PBE predicts that Pt₂Ni₂GeSi₃ (space group Pm) (+1.2% uniaxial strain along [001]) has a computed bandgap energy of 0.00 eV.

SCAN gives palladium thallium arsenide (Pd₅TlAs) (space group P4/mmm) (-2% uniaxial strain along [100]) a computed bandgap energy of 0.00 eV.

When unstrained SrTiO3 (Pm-3m) is measured, the band gap is 3.2 eV (powder, photoelectrochemical photocurrent spectrum). HSE06 predicts that cubic SrTiO3 (space group Pm-3m) (+2% biaxial strain in the (001) plane) has a computed bandgap energy of 3.16 eV.

r2SCAN+D3(BJ) predicts that CuPt-ordered GaAlAs₂ has a computed bandgap energy of 1.32 eV.

HSE06@PBE gives Mo₂SSe₂Te (space group P3m1) (+0.75% biaxial strain in the (0001) plane) a computed bandgap energy of 0.79 eV.

revPBE+D3(BJ) predicts that LaNaO2 (space group R-3m) (at 10 GPa) has a computed bandgap energy of 2.34 eV.

RPBE predicts that CdHgSTe (space group P4/mmm) (at 1.5 GPa) has a computed bandgap energy of 0.00 eV.

PBEsol predicts that a 2D slab of GeSnS₂Se₂ (+1.2% uniaxial strain along a shortest lattice vector) has a computed bandgap energy of 0.40 eV.

r2SCAN+D3(BJ) predicts that AlB3N2P2 (space group P3m1) (+2.4% biaxial strain in the (0001) plane) has a computed bandgap energy of 0.00 eV.

When KBr (phase not stated) is measured, the band gap is 7.4 eV (single crystal, direct). GW (G0W0 from PBE) predicts that KBr (potassium bromide) (space group Pm-3m) has a computed bandgap energy of 6.28 eV.

PBE0@PBE gives InNbO₄ (indium orthoniobate) (space group P-4m2) a computed bandgap energy of 4.68 eV.

PBE0@PBE gives GeSiO₄ (space group Cmmm) (+3% biaxial strain in the (001) plane, other dimensions held) a computed bandgap energy of 5.13 eV.

When AlN (F-43m) is measured, the band gap is 5.34 eV (zinc blende, indirect). GW (G0W0 from PBE) predicts that AlN (space group F-43m) has a computed bandgap energy of 4.71 eV.

In the lab, unstrained Ag2MnSnS4 (monoclinic) shows a band gap of 2.0 eV. PBEsol predicts that silver manganese tin sulfide (Ag₂MnSnS₄) (space group I-42m) (-1% biaxial strain in the (001) plane) has a computed bandgap energy of 0.00 eV.

PBE0@PBE gives AsSI (arsenic sulfoiodide) (space group Pnma) (+2% biaxial strain in the (001) plane) a computed bandgap energy of 2.70 eV.

PBEsol gives Sn₂Ge₃Se₃Te₂ (space group R3m) a computed bandgap energy of 0.23 eV.

LAK predicts that palmierite-type Sr₃P₂O₈ (-1% uniaxial strain along [11-20]) has a computed bandgap energy of 6.52 eV.

LDA predicts that Cd₃Br₄Cl₂ (space group P-1) (-1.2% biaxial strain in the (100) plane) has a computed bandgap energy of 2.62 eV.

PBE+D3(BJ) predicts that Ge₅SiP₆ (space group Cm) (+2.4% uniaxial strain along [100]) has a computed bandgap energy of 0.30 eV.

LDA predicts that the Pd-In-Bi compound Pd₃In₂Bi₂ (space group C2/m) has a computed bandgap energy of 0.00 eV.

PBE gives lanthanum lead tin oxide (La₂PbSnO₆) (space group R-3) (+1% biaxial strain in the (0001) plane) a computed bandgap energy of 2.39 eV.

r2SCAN+rVV10 gives WMoTe4 (space group P-6m2) (at 6 GPa) a computed bandgap energy of 0.61 eV.

HSE06 predicts that TiBr2 (space group Fm-3m) has a computed bandgap energy of 3.22 eV.

PBEsol gives VRuO4 (space group Cmmm) (+2% biaxial strain in the (001) plane, other dimensions held) a computed bandgap energy of 0.00 eV.